Simulation summary

Compound  Symmetry  Case  Theory  Remark  Result  lab value
WMo2Se4Te2  -  S substituting for Se (site 2 of 4) in a sheet, 1 in 12  DFT-r2SCAN  -  lattice constant a 3.393 angstrom; lattice parameter b 17.57 angstrom; height difference Δz between the highest and lowest atoms 3.617 angstrom; mean distance between the dopant and its 3 nearest neighbours 2.404 angstrom; relative variation of the area per atom -0.545 %  -
WMo  -  slab model of the (100) surface, slab thickness of about 8 Å  DFT-PBEsol  -  lattice constant a 3.142 angstrom; lattice parameter b 6.283 angstrom; average nearest-neighbor distance 2.626 angstrom; height difference Δz between the highest and lowest atoms 6.078 angstrom  -
Hf4NbC4  I4/m, tetragonal  Nb-site vanadium, 1 of 4 replaced  DFT-r2SCAN  -  lattice constant a 7.231 angstrom; lattice parameter c 4.637 angstrom; mean distance between the dopant and its 4 nearest neighbours 2.221 angstrom; change in cell volume per atom -0.615 %  -
Ta3B2  P4/mbm, tetragonal  Ta-site Nb (NbTa) (12-fold site), 1 of 24 replaced  DFT-r2SCAN  -  lattice constant a 6.184 angstrom; lattice parameter c 3.285 angstrom; mean distance between the dopant and its 12 nearest neighbours 2.711 angstrom; change in cell volume per atom 0.019 %  -
MoAl5  P6322, hexagonal  Al-site W (WAl) (site 3 of 3), 1 of 30 replaced  DFT-r2SCAN  -  lattice constant a 4.875 angstrom; lattice parameter c 8.849 angstrom; mean distance between the dopant and its 12 nearest neighbours 2.776 angstrom; change in cell volume per atom 0.066 %  -
MgSc5Zn4  P4/mmm  Ti substituting for Sc (site 3 of 3), 1 in 20  DFT-r2SCAN  -  lattice constant a 3.334 angstrom; lattice parameter c 17.35 angstrom; mean distance between the dopant and its 13 nearest neighbours 3.094 angstrom; change in cell volume per atom -0.931 %  -
Cs3PdH5  P4/mbm, tetragonal  -  DFT-r2SCAN  -  lattice constant a 8.145 angstrom; lattice parameter c 6.318 angstrom  -
Sc3RuAl2  P4/mmm  Fe substituting for Ru, 1 in 4  DFT-r2SCAN  -  lattice constant a 3.299 angstrom; lattice parameter c 10.02 angstrom; mean distance between the dopant and its 8 nearest neighbours 2.748 angstrom; change in cell volume per atom -0.564 %  -
UCo4B  P6/mmm, hexagonal  -  DFT-PBEsol  doubtful  lattice constant a 4.799 angstrom; lattice parameter c 6.851 angstrom  -
Sr2MgAu4Ge3  C222  -  DFT-r2SCAN  -  lattice constant a 6.304 angstrom; lattice parameter b 6.311 angstrom; lattice parameter c 10.93 angstrom  -
ZnGa4GeN6  Cm, monoclinic  Ga-site Si (SiGa) (site 1 of 2), 1 of 12 replaced  DFT-r2SCAN  -  lattice constant a 5.514 angstrom; lattice parameter b 9.557 angstrom; lattice parameter c 5.191 angstrom; mean distance between the dopant and its 4 nearest neighbours 1.792 angstrom; change in cell volume per atom 0.056 %  -
Ba2Zn2AsSbF2  P4mm  Ga substituting for Zn, 1 in 8  DFT-r2SCAN  -  lattice constant a 4.388 angstrom; lattice parameter c 9.534 angstrom; mean distance between the dopant and its 8 nearest neighbours 2.916 angstrom; change in cell volume per atom 0.587 %  -
TbAgCu4  F-43m, cubic  Ag-site Li (LiAg), 1 of 4 replaced  DFT-PBEsol  -  lattice constant a 7.027 angstrom; mean distance between the dopant and its 16 nearest neighbours 2.940 angstrom; change in cell volume per atom 0.065 %  -
HfNi2Si2  I4/mmm, tetragonal  -  DFT-r2SCAN  -  lattice constant a 3.724 angstrom; lattice parameter c 9.624 angstrom  -
wolframite NiWO4  -  -  DFT-r2SCAN  not the ground state  lattice constant a 4.583 angstrom; lattice parameter b 5.661 angstrom; lattice parameter c 4.903 angstrom  a = 4.599, b = 5.661, c = 4.907 Å (powder, on the paper's own axes)
Sr3Si5  P31m, trigonal  Si-site Sn (SnSi) (8-fold site), 1 of 15 replaced  DFT-r2SCAN  -  lattice constant a 7.230 angstrom; lattice parameter c 4.576 angstrom; mean distance between the dopant and its 2 nearest neighbours 2.629 angstrom; change in cell volume per atom 2.079 %  -
chalcopyrite ZnSnAs2  I-42d  Pb substituting for Zn, 1 in 8  DFT-r2SCAN  -  lattice constant a 5.945 angstrom; lattice parameter c 11.89 angstrom; mean distance between the dopant and its 4 nearest neighbours 2.808 angstrom; change in cell volume per atom 3.855 %  -
TiAl2  I41/amd, tetragonal  Al-site Pd (PdAl) (next to 8 Al and 4 Ti), doped with 12.5% palladium  DFT-r2SCAN  -  lattice constant a 3.922 angstrom; lattice parameter c 24.35 angstrom; mean distance between the dopant and its 12 nearest neighbours 2.793 angstrom; change in cell volume per atom -0.663 %  -
ScGa5Al2N8  Cm, monoclinic  -  DFT-r2SCAN  -  lattice constant a 21.39 angstrom; lattice parameter b 3.201 angstrom; lattice parameter c 5.559 angstrom  -
KNaTeBr6  P312  -  DFT-r2SCAN  -  lattice constant a 7.363 angstrom; lattice parameter c 7.018 angstrom; calculated density 3.372 g/cm³; average nearest-neighbor distance 2.816 angstrom; shortest nearest-neighbor distance 2.729 angstrom  -
SnS2  R-3m, rhombohedral  Sn-site Si (SiSn) (site 1 of 2), 1 of 12 replaced  r2SCAN+rVV10  -  lattice constant a 3.633 angstrom; lattice parameter c 53.66 angstrom; mean distance between the dopant and its 6 nearest neighbours 2.383 angstrom; change in cell volume per atom -1.647 %  -
Pd6SnTe2  Cm, monoclinic  -  DFT-r2SCAN  -  lattice constant a 5.734 angstrom; lattice parameter b 5.733 angstrom; lattice parameter c 10.78 angstrom  -
Ta2MnFe  P4/mmm, tetragonal  Mn-site Cu (CuMn), 1 of 8 replaced  DFT-r2SCAN  -  lattice constant a 3.060 angstrom; lattice parameter c 6.093 angstrom; mean distance between the dopant and its 8 nearest neighbours 2.663 angstrom; change in cell volume per atom 0.430 %  -
MnPt12In3  P4/mmm, tetragonal  In-site Al (AlIn) (site 1 of 2), 1 of 6 replaced  DFT-PBEsol  -  lattice constant a 3.956 angstrom; lattice parameter c 15.74 angstrom; mean distance between the dopant and its 12 nearest neighbours 2.765 angstrom; change in cell volume per atom -1.036 %  -